| Compound | Symmetry | Case | Theory | Remark | Result | experimental value |
|---|---|---|---|---|---|---|
| CoTe2Zn | P3m1, No. 156 | - | PBE | - | volume 27 Å³/atom | - |
| Hf2PtNiGe2 | P-4m2 | - | PBE | - | lattice constant a 4.239 Å; lattice constant c 6.079 Å; density 11.49 g/cm³; mean distance to the nearest neighbour 2.576 Å; shortest distance from Pt to its first shell of neighbours 2.645 Å; longest distance from Pt to its first shell of neighbours 2.661 Å | - |
| AgAuBi2K4 | C2/m, No. 12 | biaxial ε∥ = +1%, (100) plane | SevenNet-0 (machine-learned potential) | - | energy relative to the unstrained cell 0.485 meV/atom; mean in-plane stress, positive in tension 0.209 GPa | - |
| CS2Ti2 | I4/mmm, No. 139 | at p = 6 GPa | r2SCAN+rVV10 | doubtful | density of states within about 0.2 eV of the Fermi level 0.259 states/eV per atom | - |
| CdO3Zn2 | P63mc, No. 186 | +2.4% [0001] uniaxial strain | PET-OMAD-S (machine-learned potential) | - | volume 13 Å³/atom | - |
| AuCl6K2Sc | Fm-3m, No. 225 | - | LAK | - | hole mass (harmonic mean over directions) 0.899 m_e | - |
| Co2NiRuSi8 | Cm, No. 8 | +0.75% shear deformation between [010] and [001] | r2SCAN+rVV10 | - | density of states within about 0.4 eV of the Fermi level 0.329 states/eV per atom | - |
| N2SiZn | R3m, No. 160 | - | PBEsol | - | calculated band gap 0.6 eV | - |
| AsCuH2O4 | Pna21, No. 33 | -1% [010] uniaxial strain | PBE | - | lattice constant a 7.175 Å; lattice constant b 8.106 Å; lattice constant c 7.109 Å; density 3.285 g/cm³; mean distance to the nearest neighbour 1.377 Å; shortest distance from O to its first shell of neighbours 1.003 Å | - |
| InSbSeTe2 | - | sheet | PBE | without LO-TO splitting | highest zone-center phonon frequency 173 cm-1 | - |
| S3W | Pm-3m, No. 221 | - | rev-vdW-DF2 | - | volume 25 Å³/atom | - |
| β-N4Si3 | P63/m, No. 176 | optimized under 4 GPa with P63 as input | PBEsol0 | - | calculated smallest direct gap 6.717 eV | N4Si3 (Fd-3m) at ambient pressure: band gap 5.05 eV |
| Au2In | P63/mmc, No. 194 | - | PET-OMAD-S (machine-learned potential) | - | volume 19 Å³/atom | - |
| K2TaNbSe6 | Pmm2 | - | PBE | - | formation energy -0.8 eV/atom | - |
| GeSb2Te4 | I-4m2 | - | PBEsol | - | volume 31 Å³/atom | - |
| ordered Ge1.5Si1.5N4 | R3, No. 146 | biaxial ε∥ = +2.4%, (10-10) plane | HSE06@PBE | - | calculated smallest direct gap 3.875 eV | - |
| FeNbO6Pb2 | P4/mmm, No. 123 | - | r2SCAN | - | formation energy -2.0 eV/atom | - |
| Mo3NbW2 | C2/m, No. 12 | biaxial ε∥ = +1.6%, (010) plane | PET-MAD-S 1.6 (machine-learned potential) | - | volume 16 Å³/atom | - |
| Pb2Pt | P31m, No. 157 | - | LDA | - | density of states within about 0.4 eV of the Fermi level 0.525 states/eV per atom | - |
| ClCsI2Sn | Pmmm, No. 47 | - | PBE+D3(BJ) | - | volume 42 Å³/atom | - |
| LiSbTe2 | R-3m, No. 166 | - | PBE | - | hole mass (harmonic mean over directions) 0.632 m_e | - |
| β-quartz O2Si | - | biaxial ε∥ = +1.2%, (0001) plane | Tersoff (force field) | - | energy relative to the unstrained cell 1.335 meV/atom; mean in-plane stress, positive in tension 1.253 GPa | - |
| cubic BAs | F-43m | +2.25% shear strain between [110] and [001] | PBEsol | - | hole mass (harmonic mean over directions) 0.230 m_e; energy relative to the unstrained cell 3.203 meV/atom; shear stress 3.346 GPa | - |
| CoMoNbRu | Pmmm, No. 47 | biaxial ε∥ = -1%, (100) plane | LDA | - | volume 14 Å³/atom | - |